Crystal	Symmetry	System	Theory	Remark	Result	expt.
Mg$_2$BeHg$_3$Se$_3$Te$_3$	Cm	-	HSE06 hybrid DFT	-	lowest ω$_{opt}$(Γ) (< 0 if imaginary) 30.34 cm^-1	-
MgLaScPt$_2$	F222	-	vdW-DF2	-	computed band gap E$_g$ 0.00 eV	-
GeS$_2$	Ibam	-	r2SCAN meta-GGA	doubtful: it relaxed to a cell whose proportions differ from the given one's by over 8%	atomic volume 28.3 Å^3/atom	GeS2 (I-42d): volume 22.88 Å³/atom (diffraction)
AuGeTe4	C2/m	+1.2% biaxial strain in the (010) plane	MACE-MPA-0 (machine-learned potential)	-	E$_{strain}$ 1.967 meV per atom; average in-plane stress (tensile positive) 0.351 GPa	-
InSeS	P2$_1$/c	-	DFT (PBEsol)	-	atomic volume 25.6 Å^3/atom	-
C	Fd$\bar{3}$m	+2.4% uniaxial strain along [111], other dimensions held	r2SCAN meta-GGA	-	lowest ω$_{opt}$(Γ) (< 0 if imaginary) 1249 cm^-1; average high-frequency dielectric constant 5.838; n$_∞$ (orientational average) 2.416; birefringence Δn (n$_e$ − n$_o$) 0.070	unstrained C (diamond, Fd-3m): electronic permittivity 5.7 (square of refractive index), refractive index 2.4195 (at 589 nm); unstrained C (graphite, P63/mmc): size of the birefringence 0.5 (single crystal)
CaLiYIn	F-43m	on the lattice of CaLiScIn	BEEF-vdW	without LO-TO splitting	highest optical phonon frequency at Γ 218 cm^-1	-
La$_2$YInN	P4/mmm	-	HSE06 hybrid DFT	doubtful: it includes the strain energy of another functional's geometry	formation energy per atom -1.02 eV/atom	-